Simulation summary

Within r²SCAN, ordered InP₀.₅As₀.₅ (space group R3m) is found to have a ΔH_f of -0.37 eV/atom. ordered Ga₀.₅In₁.₅O₃ (space group Pm) was studied in PBE+D3(BJ) (remark: doubtful: it includes the strain energy of another functional's geometry), where its ΔH_f equals -1.64 eV/atom. Within MACE-MPA-0 (machine-learned potential), Ga₆AsP₂Sb₃ (space group P31m) is found to have a ΔH_f of -0.23 eV/atom. A two-dimensional (2D) nanosheet of ordered AsSbSe₀.₅TeS₁.₅ was studied in MACE-MPA-0 (machine-learned potential), where its ΔH_f equals -0.10 eV/atom. Within GGA-PBE, Ga₂AlIn₃P₃As₃ (space group P31m) is found to have a ΔH_f of -0.28 eV/atom. platinum(IV) fluoride (space group Fdd2) was studied in GGA-PBE, where its ΔH_f equals -1.25 eV/atom. Experiment gives PtF4 (Fdd2) a formation enthalpy of -681.2 kJ/mol (at 298 K, by solution calorimetry). Within PBE+D3(BJ), magnesium germanium nitride (space group P3m1) (remark: doubtful: it includes the strain energy of another functional's geometry) is found to have a ΔH_f of -0.56 eV/atom. Within GGA-PBEsol, CdPbS₂ (space group Pmn2₁) is found to have a ΔH_f of -0.49 eV/atom. NiCoGe₂Si₂ (space group R3̄m) was studied in GGA-PBE (remark: doubtful: it includes the strain energy of another functional's geometry), where its ΔH_f equals -0.27 eV/atom. Within PET-OMAD-S (machine-learned potential), Ga6P3SbAs2 (space group C2) is found to have a ΔH_f of -0.30 eV/atom. Within LDA, ordered SnS₁.₅Se₀.₅ (space group Pmn2₁) is found to have a ΔH_f of -0.51 eV/atom. ordered Sn₀.₂₅Si₀.₂₅Ge₀.₅ (space group I2₁2₁2₁) was studied in GGA-PBEsol, where its ΔH_f equals 0.06 eV/atom. Within revPBE, MoWN (space group Imma) (remark: doubtful: it includes the strain energy of another functional's geometry) is found to have a ΔH_f of -0.08 eV/atom. A sheet of BN (space group Fmm2) (1 layer) was studied in LDA, where its ΔH_f equals -1.51 eV/atom. Within PET-OMAD-S (machine-learned potential), SnGaAg₂ (space group P6̄m2) is found to have a ΔH_f of 0.05 eV/atom. M'-YTaO4 (space group P2/c) was studied in r²SCAN (remark: doubtful: it includes the strain energy of another functional's geometry), where its ΔH_f equals -3.57 eV/atom. In experiments on YTaO4 (P2/c), the formation enthalpy is -2067 kJ/mol (M' monoclinic, powder, 298 K, oxide melt solution calorimetry with literature oxide enthalpies).